Task: estimate the PBEsol+D3 result for the (100) surface of MgCu2GeSe4 (I-42m) (5.7 Å film).
Answer: theoretical E_gap 2.00 eV

Task: estimate the hybrid DFT (HSE06) result for the (110) surface of Pd3Se (Cmcm) (13.6 Å film).
Answer: theoretical E_gap 0.00 eV

Task: estimate the hybrid DFT (HSE06) result for the hcp Ca(0001) surface (12.8 Å film).
Answer: theoretical E_gap 0.00 eV
In experiments on bulk Ca (phase not stated), the band gap is 0 eV (metallic, no gap).

Task: estimate the hybrid DFT (HSE06) result for Hg8Se3STe4 (C2, monoclinic).
Answer: theoretical E_gap 0.00 eV

Task: estimate the HSEsol result for the (001) surface of La2Pd2Au3 (C2/m) (13.4 Å film).
Answer: theoretical E_gap 0.00 eV

Task: estimate the HISS result for ZnNiCaSr (R3m, rhombohedral).
Answer: theoretical E_gap 0.00 eV

Q: What does HSE12s give for the (11-20) surface of Ca2Ni3CuSi2 (P3m1) (4.0 Å film)?
A: The theoretical E_gap is 0.00 eV.

Q: What does hybrid DFT (HSE06) give for ZnPt2Fe (P4/mmm, tetragonal)?
A: The theoretical E_gap is 0.00 eV.

Q: What does SCAN+rVV10 give for the (100) surface of AgCuZn2 (I-4m2) (9.3 Å film)?
A: The theoretical E_gap is 0.00 eV.

Q: What does DFT (r2SCAN) give for purple plague (AuAl2) (Fm-3m)?
A: The theoretical E_gap is 0.00 eV.
Experiment gives it a band gap of 0 eV (a metal, no gap).

Task: estimate the HISS result for the NiRh8(001) surface (I4/mmm, tetragonal) (7.5 Å film).
Answer: theoretical E_gap 0.00 eV

Task: estimate the MVS result for the VN(110) surface (I4_1md, tetragonal) (7.5 Å film) (remark: doubtful: the gap is so narrow that the bands may be crossed or inverted).
Answer: theoretical E_gap 0.10 eV
Experiment gives bulk VN (NaCl type, Fm-3m) a band gap of 0 eV (a metal, no gap).

Task: estimate the hybrid DFT (HSE06) result for the (11-20) surface of BaCaAs2 (P-6m2) (14.2 Å film).
Answer: theoretical E_gap 0.25 eV

Q: What does MS1 give for SnAg3Se4 (Fmm2, orthorhombic)?
A: The theoretical E_gap is 0.00 eV.

Q: What does hybrid DFT (HSE06) give for the Al4Cr2Zr(101) surface (I4/mmm, tetragonal) (7.9 Å film)?
A: The theoretical E_gap is 0.00 eV.

Task: estimate the hybrid DFT (HSE06) result for MgTi2C (P63/mmc).
Answer: theoretical E_gap 0.00 eV

Task: estimate the DFT (r2SCAN) result for the Gd2Ge2O7(110) surface (C2/m, monoclinic) (16.6 Å film).
Answer: theoretical E_gap 3.99 eV

Task: estimate the PBEsol+DMFT result for SnMnTl2Cl6 (R-3, rhombohedral) (remark: not the ground state).
Answer: theoretical E_gap 2.79 eV

Task: estimate the DD-r²SCANH result for TaYSr2O6 (I4/m, tetragonal).
Answer: theoretical E_gap 6.32 eV
Measurements on TaYSr2O6 (P21/c) find a band gap of 4.7 eV (powder, diffuse reflectance).

Q: What does optB88-vdW give for the ZnSiO3(010) surface (Pnc2, orthorhombic) (14.4 Å film)?
A: The theoretical E_gap is 2.94 eV.

Q: What does DFT (LDA) give for C3Sn3Si2 (Cm, monoclinic)?
A: The theoretical E_gap is 0.36 eV.

Task: estimate the HISS+SOC result for CaBa2SeO6 (Fm-3m, cubic).
Answer: theoretical E_gap 5.44 eV

Q: What does r²SCAN+SOC give for the (001) surface of Au5Cu4 (I4/mmm) (7.3 Å film)?
A: The theoretical E_gap is 0.00 eV.

Task: estimate the PBEsol+D3 result for a 2D sheet of BiSbSe3.
Answer: theoretical E_gap 0.61 eV

Task: estimate the DFT (r2SCAN) result for the La3Te2S(11-20) surface (P-3m1, trigonal) (8.6 Å film).
Answer: theoretical E_gap 0.00 eV

Q: What does DFT (r2SCAN) give for Sn2GeSiO8 (Imm2, orthorhombic)?
A: The theoretical E_gap is 2.56 eV.

Q: What does hybrid DFT (HSE06) give for TiCs2ClBr5 (I4mm, tetragonal)?
A: The theoretical E_gap is 2.81 eV.

Q: What does hybrid DFT (HSE06) give for Zr4NiBi2 (I4/mcm)?
A: The theoretical E_gap is 0.00 eV.

Q: What does DFT (r2SCAN) give for a film with its surfaces parallel to the (010) planes of Ir2CaB2 (about 9 Å thick, with Gd for the outermost Ca)?
A: The theoretical E_gap is 0.00 eV.

Q: What does DFT (PBEsol) give for a film with its surfaces parallel to the (010) planes of BiIn (about 8 Å thick (on the ordered crystal's own axes))?
A: The theoretical E_gap is 0.00 eV.

Task: estimate the DFT (LDA) result for the WRuO5(110) surface (Pmma, orthorhombic) (4.0 Å film).
Answer: theoretical E_gap 0.00 eV

Q: What does hybrid DFT (HSE06) give for the (010) surface of Y6BS5 (C2/m) (11.6 Å film)?
A: The theoretical E_gap is 0.00 eV.